Calculated properties

Y2Pd4AlGe3 (space group P-4m2)
functional: DFT-r2SCAN
calculated band gap: 0.00 eV

US4Cl (space group P-1, #2)
functional: DFT-HSE06
calculated band gap: 1.73 eV

MgAm6WO12 (space group R-3)
functional: r2SCAN+U
calculated band gap: 0.00 eV

francium rubidium molybdenum fluoride Fr2RbMoF6 (space group Fm-3m, #225)
functional: DFT-HSE06
calculated band gap: 3.68 eV

calcium tin sulfide CaSn2S5 (space group Pmmn, #59)
functional: r2SCAN+rVV10
calculated band gap: 1.58 eV

aluminum chromium fluoride AlCrF6 (space group R-3, #148)
functional: DFT-HSE06
calculated band gap: 5.62 eV

CaAgSn3 (space group Cm)
functional: DFT-r2SCAN
calculated band gap: 0.00 eV

zirconium rhodium arsenide ZrRhAs (space group Pnma, #62)
functional: DFT-HSE06
calculated band gap: 0.00 eV

rubidium barium vanadium selenide RbBaVSe4 (space group P21/m, #11)
functional: DFT-HSE06
calculated band gap: 1.92 eV

lithium ruthenium iridium oxide Li4RuIrO6 (space group C2, #5)
functional: DFT-r2SCAN
calculated band gap: 0.33 eV

NaU(SO4)2·H2O (space group P3221, #154)
functional: r2SCAN+U
calculated band gap: 2.61 eV

SrOsTeO6 (space group P312)
functional: DFT-HSE06
calculated band gap: 0.41 eV

Sr2UHfP4 (space group P2/m)
functional: DFT-HSE06
calculated band gap: 0.00 eV

CsIO3 (space group Pmn21)
functional: DFT-HSE06
calculated band gap: 4.23 eV
measured: CsIO3 (R3m): band gap 4.2 eV (powder)

Cs2U(PO4)2 (space group P-3m1, #164)
functional: DFT-HSE06
calculated band gap: 3.33 eV

lanthanum copper tin selenide La3CuSnSe7 (space group P63, #173)
functional: DFT-HSE06
calculated band gap: 2.18 eV